First-principles data

Formula	Symmetry	Case	Theory	Remark	Result	expt.
rhombohedral Ti2Te3	R-3	(10-10) biaxial strain, ε = +1.5%	DFT-PBEsol	-	calculated electronic band gap 0.00 eV	-
rhombohedral Cs2Pb2AsP	R3m	-	DFT-r2SCAN	-	volume 37.1 A^3/atom	-
orthorhombic ZrCoGe	Pnma	(001) biaxial strain, ε = +1%	DFT-HSE06	-	volume 15.4 A^3/atom	-
trigonal Cr4Cd2CAs	P-3m1	-	DFT-r2SCAN	not the ground state; doubtful; without LO-TO splitting	top zone-centre optical mode 701 cm^-1	-
orthorhombic Ag2HgSnSe4	Pmn21	[010] axis strained by +3%, remaining dimensions unchanged	DFT-HSE06	-	calculated electronic band gap 0.44 eV	-
Li4MnVP3O12	P1	-	DFT-PBEsol	doubtful: the gap is so narrow that the bands may be crossed or inverted	calculated electronic band gap 0.02 eV	-
monoclinic FeCoPdNi	P2/m	biaxially strained by +1% in the (001) plane, cell otherwise fixed	WC	-	net magnetization 1.39 μB/atom	unstrained Fe0.25Co0.25Ni0.25Pd0.25 (alloy, Fm-3m): saturation moment per atom 1.478 μB (magnetization isotherm at 50 K)
As2Se3	-	sheet, strained +2.4% along both in-plane axes	HSE06@PBE	-	calculated smallest direct gap 1.266 eV	-
orthorhombic SrPdSn2	Cmcm	-	DFT-HSE06	-	volume 26.1 A^3/atom	-
tetragonal CrMn2Al5	I4/mmm	-	DFT-r2SCAN	-	net magnetization 1.10 μB/atom	-
tetragonal Na2ZnSnTe4	I-4	-	MS2	doubtful: it includes the strain energy of another functional's geometry	ΔH_f -0.54 eV/atom	-
trigonal Sn7Ge4C	P3m1	-	PET-OMat-S (machine-learned potential)	-	lowest zone-center optical phonon frequency (negative if imaginary) 22.26 cm^-1	-
tetragonal MnFe2PdPt2	P4mm	-	DFT-PBEsol	not the ground state	ΔH_f -0.14 eV/atom	-
cubic MgIrNiGa	F-43m	-	DFT (LDA)	-	volume 13.0 A^3/atom	-
BaSrPCl	R3m	-	WC	-	calculated electronic band gap 1.31 eV	-
trigonal Hg4STe3	P3m1	-	DFT-r2SCAN	-	K_0 43 GPa	-
orthorhombic AlO	Imm2	biaxially strained by -3% in the (010) plane, cell otherwise fixed	DFT (LDA)	-	calculated electronic band gap 2.06 eV	-
Zn2OCl2	Fddd	-	DFT-HSE06	-	calculated smallest direct gap 4.082 eV	-
monoclinic Mg2Au3Ag4	C2/m	-	DFT-r2SCAN	-	cell length a 9.399 Å; cell parameter along the b axis 4.093 Å; c-axis lattice parameter 8.667 Å; density 11.39 g/cm^3; average nearest-neighbor distance 2.843 Å; β (conventional cell) 110.6 deg	-
Ti2CrIr2CuGa2	P-4m2	-	PBEsol+DMFT	-	largest lasting magnetic moment of any d shell in the paramagnetic regime 1.469 μ_B; maximum instantaneous local moment of a d shell 2.393 μ_B; m*/m_band 2.162	-
tetragonal Cs2N3I	P4/mbm	-	SevenNet-0 (machine-learned potential)	without LO-TO splitting	top zone-centre optical mode 2077 cm^-1	-
cubic UTi2	Fd-3m	-	HSEsol	-	calculated electronic band gap 0.00 eV	-
Pb4Ga4GeS12	P-421c	+3.6% biaxial strain in the (001) plane	GW (G0W0@PBE)	-	calculated electronic band gap 3.09 eV	unstrained Pb4Ga4GeS12 (P-421c): band gap 2.35 eV (optical spectrum)
trigonal GaAlPAs	P3m1	biaxially strained by +3% in the (0001) plane, cell otherwise fixed	LDA (VWN)	-	average electron effective mass 0.06 m_0	-
rhombohedral VW4S9Te	R3m	-	r2SCAN+D3(BJ)	-	volume 18.4 A^3/atom	-
rhombohedral Ga2Al2N3Sb	R3m	-	DFT-r2SCAN	-	calculated electronic band gap 0.00 eV	-
y-Y2Si2O7	-	(001) biaxial strain, ε = -1%	GLLB-SC	-	calculated smallest direct gap 9.265 eV	-
FePd3Au	Cmcm	-	DFT-PBEsol	without LO-TO splitting	top zone-centre optical mode 216 cm^-1	-
tetragonal Sc5Au3	P4/mmm	-	MACE-MPA-0 (machine-learned potential)	-	K_0 56 GPa	-
trigonal PdPtZnTe6	P312	-	BLYP	-	density of states within about 0.2 eV of the Fermi energy 0.476 states/eV per atom	-
tetragonal TiPdAu	I4mm	uniaxial strain ∥ [110]: -1%	DFT-PBEsol	-	volume 15.6 A^3/atom	-
orthorhombic WS3	Pbcn	at a pressure of 1.5 GPa	rev-vdW-DF2	-	cell length a 8.248 Å; cell parameter along the b axis 10.75 Å; c-axis lattice parameter 8.247 Å; density 5.086 g/cm^3; average nearest-neighbor distance 2.203 Å; minimum first-shell distance around S 2.123 Å	-